Calculated properties

According to SevenNet-0 (machine-learned potential), stannite-type Cu2FeGeS4 (-0.8% uniaxial strain along [001]) (remark: not the ground state) has an energy relative to the unstrained cell of 0.143 meV/atom and a uniaxial stress, positive in tension of -0.299 GPa.
At the SCAN level, a two-dimensional (2D) nanosheet of Cr2I2ClBr3 (-0.5% biaxial strain in its plane) shows a magnetic moment of 0.75 μB/atom.
At the GGA-PBE level, orthorhombic ScGaTa2O8 (space group Imm2, No. 44) (at 7.5 GPa) shows a theoretical smallest direct gap of 2.474 eV.
According to GFN1-xTB (tight binding), orthorhombic AlB6N7 (space group Fmm2, No. 42) has an electron effective mass of 0.88 m_e.
At the rVV10 level, trigonal Ge3SiC2 (space group P3m1, No. 156) (at 2 GPa) shows a density of states within about 0.2 eV of the Fermi level of 0.293 states/eV per atom.
At the GGA-PBEsol level, trigonal Cd3SSeTe (space group P3m1, No. 156) (-1% biaxial strain in the (11-20) plane) shows a strain normal to the (11-20) plane of 1.064 %.
According to MACE-MPA-0 (machine-learned potential), tetragonal bismuth (space group P4/nmm, No. 129) has a volume of 34.8 Å³/atom. Experiment gives Bi (R-3m) a volume of 35.38 Å³/atom (diffraction).
At the GGA-PBEsol level, monoclinic ZrMoN2 (space group C2/m, No. 12) (-0.8% biaxial strain in the (001) plane) shows an energy relative to the unstrained cell of 1.871 meV/atom and a mean in-plane stress, positive in tension of -3.456 GPa.
At the GGA-PBEsol level, rock-salt silver chloride (space group Fm-3m, No. 225) (started as rocksalt) shows a static dielectric constant of 12.2. In experiments on AgCl (Fm-3m), the static permittivity is 11.14 (290 K).
At the GGA-PBEsol level, BaTiO2S (space group Pm) (-1.6% uniaxial strain along [010]) (remark: doubtful) shows an electron effective mass of 1.05 m_e.
According to r²SCAN+D3(BJ), CuSnO2 (space group P4mm) (at 2 GPa) has a volume of 14.4 Å³/atom.
According to LDA, Cu3Se2 (space group P-421m) (+2% biaxial strain in the (001) plane, other dimensions held) has a density of states within about 0.2 eV of the Fermi level of 0.839 states/eV per atom.
According to GGA-PBEsol, tetragonal Sr2ZrSnO6 (space group I4/m, No. 87) (remark: doubtful) has a hole mass (harmonic mean over directions) of 2.342 m_e.
According to LDA, tetragonal Al3PAs2 (space group I-4m2, No. 119) (+2.25% uniaxial strain along [100]) has a static dielectric constant of 11.3.
At the GGA-PBE level, tetragonal sodium lanthanum tungstate (space group I-4, No. 82) shows a formation energy of -2.53 eV/atom.
According to MACE-MPA-0 (machine-learned potential), rhombohedral Co3Cu3Sn2 (space group R3m, No. 160) has an elastic constant C11 of 126.9 GPa, an elastic constant C12 of 123.2 GPa, an elastic constant C13 of 82.75 GPa, an elastic constant C33 of 122.4 GPa and an elastic constant C44 of 24.29 GPa.
At the r²SCAN level, Sr3HfTi2O9 (space group P-3m1) shows a theoretical smallest direct gap of 2.898 eV.
According to GGA-PBEsol, orthorhombic CdHg2Te3 (space group Imm2, No. 44) (-2% biaxial strain in the (010) plane) has a theoretical band gap of 0.00 eV.
At the LAK level, PbGe (space group P63mc) shows a density of states within about 0.2 eV of the Fermi level of 0.120 states/eV per atom.
According to WC, PbHgSSe (space group P-6m2) has a theoretical band gap of 0.00 eV.
At the GFN1-xTB (tight binding) level, fluorite-type cobalt disilicide shows a shear modulus (Hill average) of 42.27 GPa, a Young's modulus (Hill average) of 117.3 GPa, an elastic constant C11 of 215.9 GPa, an elastic constant C12 of 152.6 GPa and an elastic constant C44 of 51.27 GPa. Experimentally, CoSi2 (Fm-3m) has a Young's modulus of 160 GPa, a C11 of 225 GPa (single crystal, 298 K, ultrasonic), a C12 of 138 GPa (single crystal, 298 K, ultrasonic) and a C44 of 84 GPa (single crystal, 298 K, ultrasonic).
According to SevenNet-l3i5 (machine-learned potential), AgCu2In (space group Pm) has a shear modulus (Hill average) of 19.03 GPa, a Young's modulus (Hill average) of 53.65 GPa, a Poisson's ratio (Hill average) of 0.410, a longitudinal speed of sound in a polycrystal of 3.697 km/s, a transverse speed of sound in a polycrystal of 1.446 km/s and an elastic Debye temperature of 193.8 K.
At the GFN1-xTB (tight binding) level, tetragonal CSi5 (space group I-4m2, No. 119) shows an elastic constant C44 of 72.35 GPa.
According to GGA-PBE, trigonal Ba2TiVS6 (space group P-3m1, No. 164) (remark: doubtful) has a density of states within about 0.2 eV of the Fermi level of 0.309 states/eV per atom.
At the SevenNet-l3i5 (machine-learned potential) level, tetragonal Ag2YInS4 (space group I-4, No. 82) (remark: without LO-TO splitting) shows a highest zone-center phonon of 297 cm-1.
According to CHGNet 0.3.0 (machine-learned potential), cubic CaVO3 (space group Pm-3m, No. 221) has a volume of 11.4 Å³/atom.
At the HSE06@PBE level, orthorhombic barium bromide (space group Pnma, No. 62) shows a theoretical smallest direct gap of 5.545 eV.
At the PET-OMat-S (machine-learned potential) level, MnFe (space group P4/mmm) (-1.5% biaxial strain in the (100) plane) (remark: without LO-TO splitting) shows a highest zone-center phonon of 273 cm-1.
At the GGA-PBEsol level, zinc-blende CuCl (space group F-43m) (+1% uniaxial strain along [001]) (remark: without LO-TO splitting) shows a highest zone-center phonon of 172 cm-1. Experimentally, unstrained CuCl (F-43m) has a highest zone-centre phonon of 166 cm⁻¹ (4.2 K, inelastic neutron scattering).
At the PET-OMAD-S (machine-learned potential) level, orthorhombic LaScInN3 (space group Imm2, No. 44) (remark: doubtful: it relaxed to a cell whose proportions differ from the given one's by over 8%; without LO-TO splitting) shows a highest zone-center phonon of 511 cm-1.
At the GGA-PBEsol level, Cs2Rb2Cl3Br (space group P4mm) shows a theoretical band gap of 4.40 eV.
At the r²SCAN+D4 level, simple cubic arsenic shows a density of states within about 0.2 eV of the Fermi level of 0.391 states/eV per atom, a shear modulus (Hill average) of 46.05 GPa, a Young's modulus (Hill average) of 117.5 GPa, an elastic constant C11 of 190.1 GPa, an elastic constant C12 of 36.21 GPa and an elastic constant C44 of 32.23 GPa. Experiment gives As (R-3m) a Young's modulus of 75.8 GPa.